DFT results

When Fe2Sr3O5(001) surface (Immm, #71) (outermost layer O, subsurface Sr, from the bulk band edges) is calculated with hybrid DFT (HSE06), the EA is 1.23 eV. When GaAgGeO4(110) surface (I-4, #82) (outermost layer O, subsurface AgGa, from the bulk band edges) is calculated with hybrid DFT (HSE06), the EA is 5.10 eV. When monoclinic double perovskite NbScSr2O6(001) surface (outermost layer 2 O, subsurface ScNb, from the bulk band edges) is calculated with DFT (r2SCAN), the EA is 2.66 eV. When In4CdAs4Se(11-20) surface (R3m, #160) (outermost layer In4CdAs4Se, subsurface In4CdAs4Se, from the bulk band edges) is calculated with r2SCAN+rVV10, the EA is 4.98 eV. When alpha-terbium disilicate(010) surface (outermost layer O (out of 3 O), subsurface O, 2 O (out of 3 O) and Si, from the bulk band edges) is calculated with DFT (r2SCAN) (remark: 4f levels left out), the EA is 2.20 eV. We ran hybrid DFT (HSE06) on AgZrO5As(11-1) surface (C2/c, #15) (outermost layer Ag, subsurface O, from the bulk band edges) and found that its EA is 4.14 eV. When PbFCl-type lanthanum fluorosulfide(100) surface (outermost layer LaSF, subsurface LaSF, from the bulk band edges) is calculated with DFT (r2SCAN), the EA is 3.81 eV. We ran hybrid DFT (HSE06) on double perovskite BiYBa2O6(100) surface (outermost layer YBiO4, subsurface Ba2O2, from the bulk band edges) and found that its EA is 2.09 eV. We ran hybrid DFT (HSE06) on calcium thiogallate(001) surface (Fddd, #70) (outermost layer a half layer of Ca, subsurface S, Ga2S2, S, Ca and S, from the bulk band edges) and found that its EA is 1.41 eV. When MnMgSe2(112) surface (P-4m2, #115) (outermost layer MnMgSe2, subsurface MnMgSe2, from the bulk band edges) is calculated with hybrid DFT (HSE06), the EA is 3.19 eV. When the (010) surface of CaYCuS3 (Cmcm) (ending in Ca over 2 S, from the bulk band edges) is calculated with hybrid DFT (HSE06), the EA is 1.81 eV. When the (001) surface of CaBiO3 (P21/c) (ending in O over O and 2 Bi, from the bulk band edges) is calculated with DFT (r2SCAN), the EA is 3.88 eV. We ran hybrid DFT (HSE06) on IrSbP(100) surface (P2_1/c, #14) (outermost layer Sb, subsurface Ir, from the bulk band edges) and found that its EA is 3.68 eV. When tungsten disulfide(0001) surface (P-6m2, #187) (outermost layer S, subsurface W, S, S, W, S and S, from the bulk band edges) is calculated with hybrid DFT (HSE06), the EA is 3.84 eV. Experiment gives WS2 (R3m) an electron affinity of 3.62 eV (film, 1 layer, inverse photoemission with UPS). When the (110) surface of Sr2OsH6 (Fm-3m) (ending in 2 H over Sr2OsH2, from the bulk band edges) is calculated with hybrid DFT (HSE06), the EA is 1.29 eV. We ran hybrid DFT (HSE06) on the (10-10) surface of LaCrTeO6 (P-31c) (ending in Cr (out of CrTe) over half a plane of O, half a plane of O, Te (out of CrTe) and La2O4, from the bulk band edges) and found that its EA is 2.20 eV. When aluminum selenate(0001) surface (R-3, #148) (outermost layer Al, subsurface 3 O and 3 O, from the bulk band edges) is calculated with DFT (r2SCAN), the EA is 5.11 eV. We ran DFT (r2SCAN) on ZnSrTeO5(110) surface (C2/c, #15) (outermost layer SrO, subsurface Zn, from the bulk band edges) and found that its EA is 3.42 eV. When orthorhombic antiperovskite Ba3GeO(001) surface (outermost layer 2 Ba, subsurface Ba, from the bulk band edges) is calculated with r2SCAN+rVV10, the EA is 1.45 eV. We ran DFT (r2SCAN) on PtCu2Er2Ba3O10(001) surface (C2/m, #12) (outermost layer a half layer of O, subsurface Cu, ErO2, Ba, ErO2, Cu, 2 O and O, from the bulk band edges) (remark: 4f levels left out) and found that its EA is 3.80 eV. When double perovskite calcium orthotellurate(010) surface (outermost layer O, subsurface O and CaO, from the bulk band edges) is calculated with hybrid DFT (HSE06), the EA is 2.30 eV. When SnCd2SiAs4(001) surface (I-4, #82) (outermost layer a half layer of As, subsurface CdSi, from the bulk band edges) is calculated with hybrid DFT (HSE06), the EA is 4.62 eV. We ran hybrid DFT (HSE06) on the (100) surface of TmNiBi (F-43m) (ending in TmBi over Ni, from the bulk band edges) (remark: 4f levels left out) and found that its EA is 3.11 eV. When C54 Al2Ru(111) surface (outermost layer Al, subsurface Al and Ru, from the bulk band edges) is calculated with DFT (r2SCAN), the EA is 3.61 eV. We ran r2SCAN+rVV10 on GaAgTeSe(11-1) surface (Cc, #9) (outermost layer Ag, subsurface Se, from the bulk band edges) and found that its EA is 4.58 eV. When BiAg3S3(11-20) surface (R3c, #161) (outermost layer Ag, subsurface AgS2, from the bulk band edges) is calculated with hybrid DFT (HSE06), the EA is 3.80 eV. We ran hybrid DFT (HSE06) on LiBrO4·H2O(10-1) surface (C2/c, #15) (outermost layer O, subsurface BrO2H, from the bulk band edges) and found that its EA is 4.23 eV. We ran hybrid DFT (HSE06) on MnCaTeO6(11-21) surface (P312, #149) (outermost layer a half layer of O, subsurface a half layer of CaO2, a half layer of O and MnTe, from the bulk band edges) and found that its EA is 4.49 eV. When CuB2S4O16(100) surface (P-1, #2) (outermost layer O, subsurface O, from the bulk band edges) is calculated with hybrid DFT (HSE06), the EA is 5.94 eV. We ran hybrid DFT (HSE06) on cristobalite-type boron arsenate(112) surface (I-4, #82) (outermost layer O, subsurface 2 O, from the bulk band edges) and found that its EA is 4.27 eV. When GaLi3Cs2O4(010) surface (Ibam, #72) (outermost layer Li, subsurface Cs, from the bulk band edges) is calculated with DFT (r2SCAN), the EA is -1.76 eV. When the (001) surface of CaSi2B2O8 (Pnma) (ending in CaB2O3 over 2 O, from the bulk band edges) is calculated with hybrid DFT (HSE06), the EA is 0.81 eV.